Zn3Zr2TiN6 (zinc zirconium titanium nitride) [P31m, No. 157] by r2SCAN+D3(BJ)-ATM -> V/N 11.7 Å^3/atom
PbHfSe3 [P-1] by r2SCAN+rVV10+SOC -> V/N 27.6 Å^3/atom
Sr-Ag-Bi compound SrAgBi [P6_3mc, No. 186] by DFT (PBEsol) -> V/N 28.2 Å^3/atom [expt.: SrAgBi (P63/mmc): volume 29.10 Å³/atom (diffraction)]
Ti-W-Co-Cu compound TiWCoCu [Pmmm, No. 47] by OFR2 -> V/N 13.0 Å^3/atom
Ru2Ni2GeSi [P4mm, No. 99] by LAK -> V/N 13.3 Å^3/atom
Nb3Te2 (niobium telluride) [I4/mmm, No. 139] by r2SCAN+D3(BJ) -> V/N 22.3 Å^3/atom
CsKC8N6 [Cm, No. 8] by DFT (PBEsol) (remark: doubtful: two programs disagree under PBEsol) -> V/N 20.9 Å^3/atom
Sn2Sb2Te2Se3 [Cm, No. 8] by PBEsol+D3(BJ) -> V/N 27.5 Å^3/atom
Cs2Pb2O3 [I213] by MACE-MPA-0 (machine-learned potential) -> V/N 28.0 Å^3/atom
Sr-Y-Pt-Zn compound SrYPt2Zn2 [P-3m1, No. 164] by hybrid DFT (HSE06) -> V/N 22.3 Å^3/atom
double perovskite Ba2ScNbO6 [Fm-3m, No. 225] by r2SCAN+D3(BJ)-ATM -> V/N 13.9 Å^3/atom
CaMgRh2N2 [Fmmm] by MS-B86bl -> V/N 14.8 Å^3/atom
Ta2Se [P4/nmm], +2% biaxial strain in the (001) plane by DFT-LDA -> V/N 18.3 Å^3/atom [expt.: unstrained Ta2Se (P4/nmm): volume 18.67 Å³/atom (diffraction)]
Mo2S3Se [Imm2, No. 44] by PET-OMAD-S (machine-learned potential) -> V/N 18.3 Å^3/atom
Nb-Ru compound NbRu2 [P-6m2, No. 187] by DFT-LDA -> V/N 14.4 Å^3/atom
AlBP2 [R3m, No. 160], +1% uniaxial deformation along [0001] by DFT (r2SCAN) -> V/N 16.1 Å^3/atom
Ba3Hf2S7 [I4/mmm] by DFT (PBEsol) -> V/N 25.6 Å^3/atom
Mg-Ti-Ru compound MgTiRu2 [P4/mmm, No. 123] by DFT (PBEsol) -> V/N 14.5 Å^3/atom
LaInTe2 (lanthanum indium telluride) [R3m, No. 160], -1% uniaxial deformation along [11-20] by mBEEF -> V/N 38.5 Å^3/atom
WTiSn2S8 (tungsten titanium tin sulfide) [C2/m, No. 12] by PET-MAD-S 1.6 (machine-learned potential) -> V/N 22.4 Å^3/atom
Ge4Si3C [Pm, No. 6], -3.6% biaxial strain parallel to (100) by GFN1-xTB (tight binding) (remark: doubtful: it relaxed to a cell whose proportions differ from the given one's by over 8%) -> V/N 19.7 Å^3/atom
InGa5Se6 (indium gallium selenide) [Cm, No. 8] by HSE06+D3(BJ) -> V/N 24.3 Å^3/atom
CuAlS2 [P-4m2] by DFT-LDA -> V/N 17.5 Å^3/atom [expt.: CuAlS2 (I-42d): volume 18.38 Å³/atom (diffraction)]
Sc-Au-In compound Sc4Au3In [R-3m, No. 166], +2% biaxial strain parallel to (10-10) by SOGGA -> V/N 19.8 Å^3/atom